We ran r2SCAN meta-GGA on triclinic ScLaSr3N4 (P1) and found that its mean atomic volume is 19.3 A^3/atom.
When hexagonal Co3H (P63/mmc) is calculated with r2SCAN meta-GGA, the mean atomic volume is 8.5 A^3/atom.
When triclinic AuSbO2 (P1) is calculated with r2SCAN+rVV10, the mean atomic volume is 14.1 A^3/atom.
We ran r2SCAN meta-GGA on LaSc3InN5 (P3) and found that its mean atomic volume is 13.5 A^3/atom.
When hexagonal NaK2As (P63/mmc) is calculated with r2SCAN+rVV10, the mean atomic volume is 31.6 A^3/atom.
When triclinic RhAg2SiSe5 (P-1) is calculated with HSE06+D3, the mean atomic volume is 21.1 A^3/atom.
We ran r2SCAN+U on triclinic VGa3O6 (P-1) and found that its mean atomic volume is 10.7 A^3/atom.
We ran r2SCAN+U on monoclinic Rh3CrO6 (P21/c) and found that its mean atomic volume is 10.2 A^3/atom.
When HTB-FeF3 (Cmcm) is calculated with r2SCAN+U, the mean atomic volume is 14.9 A^3/atom. In experiments on FeF3 (R-3c), the volume is 12.98 Å³/atom (diffraction).
When rhombohedral TaLiO2 (R3m) is calculated with r2SCAN meta-GGA, the mean atomic volume is 10.2 A^3/atom.
We ran r2SCAN+rVV10 on triclinic Sc2Co2Se5 (P-1) and found that its mean atomic volume is 22.4 A^3/atom.
When Hf6AlP2 (P21/c) is calculated with r2SCAN+rVV10, the mean atomic volume is 18.2 A^3/atom.